1. D019 SnV₃ (P6₃/mmc): r2SCAN volume 15.4 Å³/atom; vs measured: volume = 15.99 Å³/atom (diffraction)
2. Ge13Si (R3m), +3% biaxial strain in the (10-10) plane: Tersoff (force field) volume 23.5 Å³/atom